Simulation summary

Calculations on NiAsSe (P2_13, no. 198) with anisotropic Eliashberg theory in PBEsol yield a superconducting temperature by anisotropic Eliashberg theory of 0.0 K.
Calculations on ScHSe2 (Cmc2_1, no. 36) with r2SCAN+D4 yield a density of 3.70 g/cm³ and an energy above competing phases of 29 meV/atom.
With PBE, we obtain for MgBeC (F-43m, no. 216) a net moment of 0.00 μB per atom.
Calculations on MgMnCl4 (P2/m, no. 10) with r2SCAN+U yield a net moment of 0.00 μB per atom.
With r²SCAN, we obtain for Y2Rh2In (P4/mbm, no. 127) a density of 7.85 g/cm³, an energy above competing phases of 40 meV/atom, a cohesive energy of 5.11 eV/atom and a states at Fermi level of 0.54 per eV per atom.
When LaMnO3 (Pnma) is measured, the volume is 12.12 Å³/atom (diffraction). Calculations on LaMnO3 (Im-3) with r²SCAN yield a volume of 11.9 Å³ per atom.
With PBEsol+DMFT at 600 K with a fixed double counting, we obtain for CaYRh4Ge4 (P4/mmm) a magnetic ions' share of the states at the poorer edge of the gap by DMFT, taken as 0 if there is no gap or a wide band sets it of 0.0 %.
With PBE, we obtain for YCoIrGa2 (P4/nmm, no. 129) (spin polarization neglected) a volume of 17.2 Å³ per atom.
Calculations on ErCl3 (P6_3/mcm, no. 193) with vdW-DF3-opt2 (remark: 4f moments left out) yield a net moment of 0.00 μB per atom.
With r²SCAN, we obtain for UHfN2 (I4_1/amd, no. 141) a density of 14.04 g/cm³, an energy above competing phases of 134 meV/atom, a cohesive energy of 7.01 eV/atom and a states at Fermi level of 0.46 per eV per atom.
With G₀W₀@HSE06, we obtain for CsSrBi (P4/nmm, no. 129) (start: HSE06) a least direct gap by G0W0 from HSE06 of 2.00 eV and an excess of the least direct gap over the band gap by G0W0 from HSE06 of 0.06 eV.
With PBE, we obtain for Pr2Cr2Si4C (Cmmm, no. 65) (remark: 4f moments left out) a largest atomic moment of 0.95 μB, a magnetisation of 0.15 T, a size of the spin polarisation at Fermi level of 7 % and a lead of parallel spins over the best other order of 1 meV per magnetic atom.
With HSE06, we obtain for PdO(OH) (P2_1, no. 4) a net moment of 0.00 μB per atom.
With PBEsol+DMFT at 600 K with a fixed double counting, paramagnetic, we obtain for Co3Ni2Rh (P-62m, no. 189) (double counting: fixed, kelvin: 600) a paramagnet's gap by DMFT of 0.0 eV, a mass enhancement by DMFT of 2.2, an electronic heat capacity coefficient γ by DMFT, per formula unit of 110.4 mJ/(mol K²), a paramagnet's largest lasting local moment along one axis by DMFT of 1.0 μB and a largest instantaneous local moment along one axis by DMFT of 1.68 μB.
With r²SCAN, we obtain for Cu2Mn3O8 (C2/m) an energy of formation of -1.59 eV per atom.
Calculations on Sc3Ni3AsP2 (P-62m, no. 189) with PBE yield a volume of 14.6 Å³ per atom.
With a study of an altermagnet's splitting in HSE06 (with r2SCAN+U's k-mesh correction), we obtain for CoMnF4 (I4_1md, no. 109) (remark: from a coarse k-mesh) a mean altermagnetic splitting in HSE06 of 0.037 eV.
With r²SCAN, we obtain for Al2GeO4(OH)2 (C2/c, no. 15) an energy of formation of -2.31 eV per atom.
With r²SCAN, we obtain for La3Sb2As (P-3m1, no. 164) a volume of 33.4 Å³ per atom.
With r2SCANh, we obtain for Cs4Hf5O12 (P-3m1) a computed least direct gap of 5.25 eV, a computed band gap with spin-orbit coupling of 5.19 eV, a density of 8.36 g/cm³ and an energy above competing phases of 82 meV/atom.
Calculations on Sr2HgS3 (Cmcm, no. 63) with r²SCAN yield an energy of formation of -1.70 eV per atom.
Calculations on Li2Tl (P6/mmm) with r²SCAN yield a net moment of 0.00 μB per atom.
With HSE06, we obtain for LaAuSeS (Pbcm) a computed band gap of 1.86 eV.
With r²SCAN, we obtain for ordered K0.5Na0.5GeH3 (Cm, no. 8) an energy of formation of -0.13 eV per atom.
Calculations on LiFe(AsO4)Cl (P2_1/m, no. 11) with r2SCAN+U yield a density of 3.65 g/cm³ and an energy above competing phases of 15 meV/atom.
Calculations on IrGe (P2_13, no. 198) with r²SCAN yield a bulk modulus of 128 GPa.
Calculations on Li2CO3 (Cm, no. 8) with r2SCAN+rVV10 yield a net moment of 0.00 μB per atom.
With r2SCAN+U, we obtain for CrTiSiO5 (P-1) a density of 4.13 g/cm³ and an energy above competing phases of 6 meV/atom.
With r²SCAN, we obtain for HfMnSb (P6_3/mmc, no. 194) an anisotropy field in r2SCAN of 1.9 T, a magnetic hardness κ in r2SCAN of 1.25, a bound on the energy product in r2SCAN of 75 kJ/m³ and a magnetisation μ0M in r2SCAN of 0.61 T.
With r²SCAN, we obtain for Ba2SnTe4 (Fd-3m, no. 227) a volume of 44.5 Å³ per atom.
With r2SCAN+rVV10, we obtain for KTlO (C2/m, no. 12) a net moment of 0.00 μB per atom.
With HSE06, we obtain for AgGaSnSe4 (I-4, no. 82) a computed least direct gap of 1.84 eV.